Relaxed structures from a DFT study of Ru on Ta's site in LiTaO3 (R3c)

They can include metastable forms and reference structures, such as a clean host or a free molecule. Learned potentials proposed many of the starting structures, and made any amorphous part.

A periodic cell (Li16O48RuTa15, charge +3), relaxed in DD-RSH-CAM with forces of up to 0.26 eV/Å left:
80
Lattice="5.1374 -8.8982 0 -5.1374 -8.8982 0 -5.1374 -2.9661 -9.201" pbc="T T T"
Li -2.666 -16.362 -9.154
Li -7.677 -16.249 -9.153
Li -5.119 -11.911 -9.138
Ta -5.205 -6 -8.554
Ta -5.138 -14.838 -8.504
Ta -2.55 -10.377 -8.48
Ta -7.761 -10.401 -8.447
O -4.225 -19.536 -7.538
O -4.103 -16.1 -7.515
O -6.747 -15.094 -7.514
O -1.613 -15.009 -7.458
O -4.566 -13.306 -7.515
O -6.724 -11.682 -7.473
O -1.473 -11.696 -7.504
O -4.151 -10.652 -7.492
O -1.943 -8.88 -7.477
O -7.12 -8.847 -7.505
O -4.115 -7.143 -7.497
O -4.634 -4.294 -7.454
Li -5.095 -17.767 -6.989
Li -7.598 -13.423 -6.919
Li -2.701 -13.402 -6.927
Li -5.148 -8.911 -6.841
Ta -2.553 -16.334 -6.188
Ru -0.037 -11.979 -6.22
Ta -5.153 -11.848 -6.19
Ta -2.574 -7.435 -6.187
O -0.642 -10.569 -5.476
O -3.683 -3.08 -5.414
O -0.889 -13.125 -5.3
O -3.633 -17.605 -5.217
O -3.161 -14.772 -5.198
O -6.191 -13.146 -5.193
O -3.51 -12.156 -5.215
O -5.734 -10.332 -5.218
O -3.599 -8.69 -5.218
O -6.09 -7.658 -5.205
O -0.937 -7.683 -5.192
O -3.139 -5.844 -5.23
Li -5.134 -14.83 -4.931
Li -2.519 -19.147 -4.493
Li -2.749 -10.423 -4.485
Li -5.031 -6.072 -4.482
Ta -5.145 -8.9 -3.876
Ta -2.729 -13.382 -3.794
Ta 0.059 -8.76 -3.807
Ta -2.469 -4.586 -3.79
O 0.936 -13.578 -2.994
O -1.968 -11.825 -2.979
O 1.009 -10.196 -2.981
O -1.59 -9.164 -2.968
O -1.993 -2.946 -2.957
O -1.635 -18.05 -2.928
O -1.568 -14.612 -2.933
O -4.107 -10.184 -2.926
O -4.539 -7.357 -2.932
O -4.265 -13.538 -2.816
O 0.687 -7.351 -2.82
O -1.559 -5.829 -2.818
Li -2.448 -16.34 -2.272
Li -0.014 -11.874 -2.346
Li -5.178 -11.767 -2.333
Li -2.641 -7.506 -2.238
Ta -0.001 -14.808 -1.592
Ta -2.546 -10.396 -1.589
Ta 2.538 -10.397 -1.592
Ta 0.01 -5.984 -1.457
O -3.145 -8.838 -0.66
O -1.031 -16.11 -0.643
O -0.613 -13.296 -0.631
O 1.557 -11.686 -0.623
O -3.593 -11.628 -0.572
O -0.936 -10.618 -0.626
O 1.982 -8.869 -0.598
O -3.526 -6.175 -0.613
O -0.945 -1.731 -0.645
O -0.973 -7.253 -0.543
O 1.632 -6.13 -0.522
O -0.669 -4.429 -0.534
Li -5.129 -8.878 -0.159

A periodic cell (Li16O48RuTa15, charge +3), relaxed in DD-RSH-CAM with forces of up to 0.10 eV/Å left:
80
Lattice="5.1374 -8.8982 0 -5.1374 -8.8982 0 -5.1374 -2.9661 -9.201" pbc="T T T"
Li -2.667 -16.355 -9.166
Li -7.678 -16.26 -9.163
Li -5.108 -11.918 -9.166
Ta -5.188 -6.035 -8.557
Ta -5.139 -14.836 -8.507
Ta -7.71 -10.389 -8.481
Ta -2.597 -10.35 -8.51
O -4.257 -19.492 -7.501
O -4.093 -16.078 -7.503
O -6.737 -15.121 -7.5
O -1.588 -15.005 -7.463
O -4.587 -13.304 -7.501
O -6.754 -11.665 -7.471
O -1.514 -11.719 -7.473
O -4.183 -10.651 -7.506
O -1.937 -8.913 -7.474
O -7.125 -8.843 -7.515
O -4.107 -7.199 -7.507
O -4.475 -4.362 -7.425
Li -5.089 -17.687 -7.016
Li -2.712 -13.402 -6.983
Li -7.55 -13.465 -6.944
Li -5.148 -8.912 -6.84
Ru 0.003 -11.906 -6.441
Ta -2.536 -16.322 -6.177
Ta -5.156 -11.837 -6.176
Ta -2.591 -7.449 -6.176
O -3.6 -17.563 -5.194
O -3.132 -14.735 -5.227
O -0.874 -13.182 -5.22
O -6.245 -13.131 -5.228
O -3.551 -12.14 -5.19
O -0.682 -10.49 -5.219
O -5.752 -10.321 -5.217
O -3.592 -8.724 -5.211
O -6.068 -7.652 -5.208
O -0.932 -7.722 -5.216
O -3.136 -5.882 -5.215
O -3.624 -3.047 -5.243
Li -5.142 -14.833 -5.083
Li -2.545 -19.171 -4.527
Li -2.644 -10.436 -4.522
Li -5.069 -6.006 -4.546
Ta -5.135 -8.902 -3.875
Ta -2.693 -13.372 -3.803
Ta 0.036 -8.814 -3.821
Ta -2.514 -4.547 -3.804
O 0.917 -13.572 -2.973
O -1.957 -11.821 -2.959
O 1.015 -10.211 -2.966
O -1.624 -18.061 -2.913
O -1.592 -14.625 -2.902
O -4.107 -10.184 -2.91
O -1.595 -9.126 -2.906
O -4.548 -7.36 -2.921
O -1.964 -2.96 -2.912
O -4.245 -13.549 -2.814
O 0.665 -7.372 -2.825
O -1.58 -5.801 -2.822
Li -2.48 -16.358 -2.286
Li -0.013 -11.874 -2.308
Li -5.159 -11.789 -2.34
Li -2.644 -7.485 -2.263
Ta -0.019 -14.821 -1.591
Ta -2.554 -10.384 -1.582
Ta 2.56 -10.407 -1.585
Ta -0.009 -5.987 -1.537
O -1.041 -16.123 -0.63
O -0.62 -13.302 -0.619
O 1.554 -11.685 -0.616
O -3.589 -11.643 -0.578
O -0.941 -10.612 -0.611
O 1.982 -8.876 -0.596
O -3.179 -8.847 -0.625
O -1.009 -7.24 -0.551
O -3.547 -6.178 -0.602
O -0.654 -4.439 -0.551
O -0.938 -1.718 -0.6
O 1.606 -6.149 -0.533
Li -5.143 -8.877 -0.269

A periodic cell (Li16O48RuTa15, charge +2, net moment 1 μB), relaxed in DD-RSH-CAM with forces of up to 0.12 eV/Å left:
80
Lattice="5.1374 -8.8982 0 -5.1374 -8.8982 0 -5.1374 -2.9661 -9.201" pbc="T T T"
Li -7.683 -16.274 -9.172
Li -2.592 -16.314 -9.162
Li -5.118 -11.897 -9.166
Ta -5.136 -14.834 -8.502
Ta -7.717 -10.382 -8.478
Ta -2.559 -10.398 -8.475
Ta -5.131 -5.913 -8.467
O -4.227 -19.481 -7.504
O -4.091 -16.085 -7.518
O -6.753 -15.11 -7.532
O -1.603 -15.013 -7.478
O -4.571 -13.292 -7.523
O -6.749 -11.669 -7.467
O -1.519 -11.706 -7.497
O -4.184 -10.639 -7.508
O -1.931 -8.905 -7.469
O -7.102 -8.839 -7.515
O -4.11 -7.206 -7.498
O -4.509 -4.365 -7.515
Li -5.082 -17.717 -6.966
Li -7.664 -13.442 -6.993
Li -2.686 -13.369 -6.962
Li -5.139 -8.901 -6.864
Ru 0.013 -11.831 -6.326
Ta -2.537 -16.317 -6.189
Ta -5.155 -11.852 -6.18
Ta -2.573 -7.444 -6.188
O -0.684 -10.503 -5.26
O -3.632 -3.084 -5.278
O -3.609 -17.577 -5.221
O -3.126 -14.742 -5.222
O -6.198 -13.142 -5.206
O -0.871 -13.142 -5.205
O -3.526 -12.131 -5.21
O -5.742 -10.324 -5.219
O -3.585 -8.707 -5.209
O -0.926 -7.696 -5.213
O -6.072 -7.646 -5.209
O -3.135 -5.872 -5.229
Li -5.117 -14.831 -4.753
Li -2.518 -19.146 -4.5
Li -2.663 -10.416 -4.522
Li -5.057 -6.014 -4.532
Ta -5.13 -8.9 -3.874
Ta -2.672 -13.361 -3.82
Ta 0.043 -8.795 -3.822
Ta -2.503 -4.552 -3.822
O 0.931 -13.575 -2.975
O -1.951 -11.816 -2.959
O 1.016 -10.201 -2.975
O -1.633 -18.046 -2.936
O -1.574 -14.616 -2.91
O -4.238 -13.562 -2.855
O -4.109 -10.187 -2.919
O -1.595 -9.132 -2.931
O -4.533 -7.356 -2.93
O 0.661 -7.35 -2.859
O -1.982 -2.943 -2.944
O -1.558 -5.791 -2.845
Li -2.495 -16.338 -2.28
Li 0.002 -11.868 -2.314
Li -2.616 -7.477 -2.253
Li -0.022 -2.911 -2.261
Ta -0.006 -14.823 -1.589
Ta -2.55 -10.384 -1.587
Ta 2.564 -10.403 -1.593
Ta 0.007 -5.929 -1.469
O -1.025 -16.116 -0.628
O -0.605 -13.294 -0.632
O -3.574 -11.654 -0.599
O 1.554 -11.676 -0.625
O -0.936 -10.606 -0.619
O 1.981 -8.867 -0.61
O -3.154 -8.838 -0.642
O -0.992 -7.239 -0.551
O -3.526 -6.166 -0.606
O -0.625 -4.411 -0.559
O -0.94 -1.738 -0.641
O 1.632 -6.139 -0.544
Li -5.132 -8.905 -0.065

A periodic cell (Li16O48RuTa15, charge +2, net moment 3 μB), relaxed in DD-RSH-CAM with forces of up to 0.19 eV/Å left:
80
Lattice="5.1374 -8.8982 0 -5.1374 -8.8982 0 -5.1374 -2.9661 -9.201" pbc="T T T"
Li -7.683 -16.275 -9.168
Li -2.594 -16.318 -9.162
Li -5.109 -11.903 -9.17
Ta -5.132 -14.83 -8.497
Ta -7.706 -10.384 -8.484
Ta -2.58 -10.366 -8.497
Ta -5.134 -5.917 -8.465
O -4.239 -19.478 -7.535
O -4.091 -16.086 -7.512
O -6.746 -15.102 -7.517
O -1.597 -15.017 -7.469
O -4.564 -13.291 -7.518
O -6.755 -11.675 -7.466
O -1.531 -11.704 -7.497
O -4.186 -10.637 -7.515
O -1.942 -8.887 -7.494
O -7.104 -8.845 -7.511
O -4.109 -7.206 -7.499
O -4.493 -4.367 -7.525
Li -5.095 -17.706 -6.986
Li -7.657 -13.451 -7.008
Li -2.67 -13.364 -6.94
Li -5.136 -8.902 -6.867
Ru -0.024 -11.822 -6.39
Ta -2.539 -16.323 -6.184
Ta -5.156 -11.849 -6.179
Ta -2.575 -7.441 -6.181
O -3.608 -17.588 -5.216
O -3.129 -14.75 -5.216
O -6.202 -13.144 -5.208
O -0.921 -13.014 -5.206
O -3.547 -12.127 -5.194
O -0.656 -10.494 -5.25
O -5.748 -10.322 -5.224
O -3.588 -8.709 -5.212
O -0.927 -7.711 -5.216
O -6.075 -7.644 -5.202
O -3.142 -5.873 -5.221
O -3.568 -3.051 -5.229
Li -5.127 -14.846 -4.775
Li -2.526 -19.17 -4.507
Li -2.652 -10.417 -4.538
Li -5.055 -5.978 -4.503
Ta -5.133 -8.901 -3.875
Ta -2.678 -13.368 -3.819
Ta 0.044 -8.826 -3.819
Ta -2.505 -4.54 -3.818
O 0.941 -13.576 -2.961
O 1.026 -10.208 -2.95
O -1.631 -18.053 -2.934
O -1.566 -14.618 -2.92
O -4.243 -13.565 -2.855
O -1.968 -11.827 -2.946
O -4.109 -10.181 -2.912
O -1.595 -9.148 -2.932
O -4.532 -7.364 -2.919
O 0.649 -7.366 -2.858
O -1.555 -5.798 -2.852
O -1.964 -2.954 -2.919
Li -2.498 -16.341 -2.282
Li -0.003 -11.877 -2.315
Li -2.61 -7.483 -2.262
Li -0.019 -2.91 -2.249
Ta -0.001 -14.824 -1.583
Ta -2.552 -10.392 -1.586
Ta 2.569 -10.403 -1.584
Ta -0.009 -5.933 -1.492
O -1.019 -16.12 -0.627
O -0.604 -13.3 -0.622
O -3.576 -11.661 -0.601
O 1.56 -11.676 -0.613
O -0.935 -10.614 -0.616
O 1.985 -8.864 -0.61
O -3.15 -8.839 -0.643
O -0.992 -7.241 -0.552
O -3.519 -6.166 -0.608
O 1.634 -6.147 -0.565
O -0.622 -4.42 -0.556
O -0.932 -1.734 -0.631
Li -5.123 -8.91 -0.101

A periodic cell (Li16O48RuTa15, charge +1, net moment 2 μB), relaxed in DD-RSH-CAM with forces of up to 0.19 eV/Å left:
80
Lattice="5.1374 -8.8982 0 -5.1374 -8.8982 0 -5.1374 -2.9661 -9.201" pbc="T T T"
Li -7.684 -16.289 -9.181
Li -2.567 -16.322 -9.165
Li -5.13 -11.884 -9.177
Ta -5.125 -14.838 -8.489
Ta -7.734 -10.388 -8.465
Ta -2.576 -10.374 -8.495
Ta -5.133 -5.906 -8.458
O -4.227 -19.521 -7.5
O -4.111 -16.115 -7.512
O -6.753 -15.094 -7.532
O -1.621 -15.057 -7.512
O -4.544 -13.303 -7.511
O -6.733 -11.68 -7.485
O -1.553 -11.693 -7.494
O -4.197 -10.621 -7.526
O -7.103 -8.861 -7.508
O -1.957 -8.877 -7.502
O -4.12 -7.208 -7.502
O -4.534 -4.381 -7.478
Li -7.681 -13.427 -6.993
Li -5.121 -17.792 -6.895
Li -2.584 -13.366 -6.882
Li -5.145 -8.898 -6.871
Ru -0.098 -11.831 -6.269
Ta -2.553 -16.32 -6.184
Ta -5.146 -11.849 -6.189
Ta -2.568 -7.426 -6.19
O -0.987 -13.081 -5.251
O -0.637 -10.396 -5.27
O -3.589 -17.597 -5.215
O -3.152 -14.768 -5.228
O -6.21 -13.125 -5.216
O -3.541 -12.107 -5.2
O -5.74 -10.322 -5.224
O -3.578 -8.698 -5.21
O -0.94 -7.664 -5.21
O -6.077 -7.644 -5.21
O -3.155 -5.85 -5.24
O -3.611 -3.052 -5.17
Li -5.099 -14.831 -4.632
Li -2.598 -10.4 -4.559
Li -5.119 -5.907 -4.619
Li -2.515 -19.176 -4.534
Ta -2.59 -13.346 -3.872
Ta -5.124 -8.89 -3.877
Ta 0.016 -8.881 -3.871
Ta -2.515 -4.535 -3.827
O -1.621 -18.039 -2.927
O -1.542 -14.627 -2.935
O -4.199 -13.596 -2.914
O 0.951 -13.571 -2.943
O -1.964 -11.82 -2.918
O -4.11 -10.182 -2.914
O 1.028 -10.214 -2.948
O -1.611 -9.145 -2.926
O -4.509 -7.363 -2.917
O 0.624 -7.396 -2.892
O -1.552 -5.795 -2.879
O -1.96 -2.947 -2.924
Li -2.532 -16.331 -2.307
Li -5.122 -11.853 -2.285
Li -0.004 -11.87 -2.301
Li -2.579 -7.471 -2.246
Ta -0.003 -14.83 -1.585
Ta -2.555 -10.39 -1.577
Ta 2.576 -10.398 -1.585
Ta 0.014 -5.944 -1.525
O -1.013 -16.12 -0.621
O -0.602 -13.3 -0.629
O -3.576 -11.656 -0.59
O 1.563 -11.675 -0.615
O -0.934 -10.61 -0.613
O 1.978 -8.863 -0.614
O -3.161 -8.84 -0.629
O -0.994 -7.227 -0.571
O -3.516 -6.164 -0.604
O 1.652 -6.153 -0.593
O -0.595 -4.417 -0.6
O -0.937 -1.727 -0.618
Li -5.124 -8.903 -0.002
